Calculations on Pb3BaO4 (I4mm) with HSE06 yield an enthalpy of formation of -1.41 eV/atom.
With sX-LDA, we obtain for SrP3 (C2/m) a computed band-gap energy of 0.75 eV.
Experimentally, CuSrSb (P63/mmc) has a Debye temperature of 279 K (polycrystal, from elastic constants, from room-temperature ultrasonic sound velocities). With PBEsol, we obtain for CuSrSb (P-6m2) an elastic Debye temperature θ_D of 267.3 K.
With LDA, we obtain for Na2KCsSe2 (P4mm) (remark: doubtful: it includes the strain energy of another functional's geometry) an enthalpy of formation of -1.12 eV/atom.
Calculations on Al2GaInP2Sb2 (P2) (biaxial ε_∥ = -1.2%, (001) plane) with HSE06 yield a first-shell In bond distance (max.) of 2.730 Å and a strain perpendicular to the (001) plane of 1.125 %.
With r2SCAN, we obtain for Cs2MoOF5 (I4mm) (-2.4% biaxial strain in the (001) plane) a cell volume per atom of 20.7 Å³ per atom.
With PBEsol, we obtain for GaAl3C2O2 (Fmm2) (uniaxially strained by +1.6% along [010]) an energy relative to the unstrained structure of 1.876 meV/atom and a tension-positive uniaxial stress of 3.264 GPa.
Calculations on Cs2SrF4 (I4/mmm) (-1% biaxial strain in the (001) plane) with PET-OMAD-S+D3(BJ) (machine-learned potential) yield an energy relative to the unstrained structure of 1.190 meV/atom and an average in-plane stress (σ_xx + σ_yy)/2 (tensile > 0) of -0.868 GPa.
With PBEsol, we obtain for Ga3NPAs (P3m1) (at 10 GPa) (remark: doubtful) an electrical resistivity at 300 K of 70.5 μΩ cm.
With HSE06, we obtain for HgBr3 (C2) (remark: doubtful: it relaxed to a cell whose proportions differ from the given one's by over 8%) a computed band-gap energy of 3.18 eV.
In the lab, Ga2Ru (Fddd) at ambient pressure shows an optical gap of 0.85 eV (298 K). With HSE03, we obtain for Ga2Ru (Fddd) (at 9 GPa) a computed band-gap energy of 0.48 eV.
Calculations on TaLiN2 (I-42d) with r2SCAN yield a reciprocal of the direction-averaged inverse hole effective mass of 1.599 m_0.
Calculations on Sc2SiSe (R-3m) with r2SCAN yield a cell parameter a of 3.847 Å, a c lattice constant of 19.33 Å, a crystal density of 3.961 g/cm^3 and a mean distance to the closest neighbouring atom of 2.718 Å.
With AM05, we obtain for Sn5GeSi4 (Imm2) (remark: doubtful: the gap is so narrow that the bands may be inverted) a reciprocal of the direction-averaged inverse hole effective mass of 0.056 m_0.
Calculations on ScCuBaSe3 (P2_1/m) with PBEsol (remark: doubtful: the gap is so narrow that the bands may be inverted) yield a CBM effective mass of 0.50 m_0.
With PBEsol, we obtain for L12 CdPt3 (at the lattice parameters of Pt3In) an orientationally averaged unscreened plasma frequency of 6.252 eV and a direction-averaged ρλ of 6.721 10⁻¹⁶ Ω m².